Computed values

compound	symmetry	system	functional	remark	result	experiment
AgIn3As2Te2	P-4m2	-	PBEsol	-	theoretical energy gap 0.00 eV	-
Cd5 S3 Se1 Te1	Imm2	-	HSE06	-	volume per atom 28.0 Å³ per atom	-
Li5Pd	P-62m	on the lattice of Mg5Pd	HSE03	-	N(E) within ~0.2 eV of E_F 0.338 states/eV per atom	-
Bi3 Cs1 Mg4	P4/mmm	-	rSCAN	-	E_f -0.47 eV/atom	-
Ag1 Se2 Y1	C2/m	biaxially strained by +1% in the (010) plane, cell otherwise fixed	PBEsol	-	strain energy per atom 1.562 meV per atom; mean in-plane stress σ_∥ (positive = tensile) 0.986 GPa	-
Au5 La1	F-43m	-	r2SCAN+rVV10	-	volume per atom 20.2 Å³ per atom	-
Au1 In4 Ni3	Im-3m	-	MACE-MPA-0 (machine-learned potential)	-	G_H 18.76 GPa; polycrystalline Young's modulus (Hill) 53.11 GPa; single-crystal elastic constant C11 113.6 GPa; single-crystal elastic constant C12 100.1 GPa; single-crystal elastic constant C44 36.19 GPa; ν_VRH 0.415	-
MoFe3Si2	P4/mmm	+1.6% uniaxial strain along [001]	MACE-MPA-0 (machine-learned potential)	without LO-TO splitting	highest optical phonon frequency at Γ 304 cm-1	-
copper aluminum telluride (CuAlTe2)	R3m	+1.5% uniaxial deformation along [1-100]	HSE06	-	wavenumber of the lowest-lying optical phonon at the Brillouin zone centre (negative if imaginary) 42.21 cm-1	-
As1 Be2 Ge2 P3	C2	-	mBEEF	-	volume per atom 17.9 Å³ per atom	-
RbKAuAs	P21/m	-	HSE06	-	average electron effective mass 0.34 mₑ	-
Mo4 V1	R-3m	-	HISS	-	volume per atom 14.8 Å³ per atom	-
Cu2InAlS4	I-4	-	LDA	-	volume per atom 18.9 Å³ per atom	-
C2 Mo1 N4 Nb4 W1	Cm	-	PBEsol	-	E_f -0.79 eV/atom	-
Al1 Be1 Ga1 Se1 Te3	P1	-	LDA	-	theoretical energy gap 0.89 eV	-
Au1 Br1 Rb2	Cmcm	-	r2SCAN	-	hole effective mass m_h* harmonically averaged over directions 0.901 mₑ	-
Ge2 La1 Pd1 Si1	I4mm	biaxially strained by +2% in the (100) plane, cell otherwise fixed	HISS	doubtful	strain energy per atom 11.39 meV per atom	-
Sc3AgAl3Ge2	P-62m	-	PBEsol	-	bulk modulus B 98 GPa	-
Co5 Ta1 Ti4	P4/mmm	-	PBEsol	-	volume per atom 12.8 Å³ per atom	-
Ir1 V7	I4/mmm	-	LDA	-	N(E) within ~0.2 eV of E_F 0.879 states/eV per atom	-
K3 Na2 P2 Rb1	P3m1	-	LC-ωPBE	-	volume per atom 30.5 Å³ per atom	-
Ta4Nb3	I4/mmm	-	HSE06	-	volume per atom 18.0 Å³ per atom	-
Cs1 In2 K1 Pb2	P4mm	sheared by +1.12% between the [100] and [001] axes	PBEsol	-	wavenumber of the lowest-lying optical phonon at the Brillouin zone centre (negative if imaginary) 29.06 cm-1	-
Co1 Ta1	Pm-3m	same cell size and shape as VCo	optB86b-vdW	-	N(E) within ~0.2 eV of E_F 1.293 states/eV per atom; avg. Fermi velocity v_F 4.263 10⁵ m/s; largest local spin magnetic moment μ_spin 0.000 Bohr magnetons	-
F3 Tl1 V1	Pm-3m	-	AM05	-	theoretical energy gap 0.17 eV	-
Al3 As1 P2	Imm2	+0.5% (100) biaxial strain	PBEsol	-	maximum first-shell bond length around phosphorus 2.381 Å; strain component in the direction normal to (100) -0.317 %	-
S1 Se1 Te2 Zn4	Cm	+1.5% uniaxial deformation along [010]	HSE06	-	lattice parameter a 13.73 Å; length of lattice vector b 4.207 Å; unit cell dimension c 7.141 Å; volumetric mass density 5.141 g/cc; mean nearest-neighbor separation 2.463 Å; shortest bond length from Te to its first coordination sphere 2.593 Å	-
TaGa2Al3	P-4m2	on the lattice of HfGa2Al3	HSE06	-	theoretical energy gap 0.00 eV	-
AgP2	P21/c	+1% biaxial strain in the (100) plane	r2SCAN	-	lattice parameter a 6.161 Å; length of lattice vector b 5.135 Å; unit cell dimension c 7.922 Å; volumetric mass density 4.896 g/cc; mean nearest-neighbor separation 2.305 Å; shortest bond length from P to its first coordination sphere 2.204 Å	AgP2 (P21/c): a = 6.217, b = 5.059, c = 7.806 Å (on the paper's own axes); unstrained AgP2 (P21/c): density = 5.01 g/cm³
Mg3 O4 V1	P2/c	-3.6% (100) biaxial strain	r2SCAN+rVV10	-	total magnetic moment per atom 0.00 Bohr magnetons per atom	-
Ga1 Re3	Fm-3m	same cell size and shape as Mn3Ga	PBEsol	-	wavenumber of the lowest-lying optical phonon at the Brillouin zone centre (negative if imaginary) 184.9 cm-1	-
Cd2 Mg1 Se4 Zn1	P-42m	-	PBEsol	-	wavenumber of the lowest-lying optical phonon at the Brillouin zone centre (negative if imaginary) 41.28 cm-1	-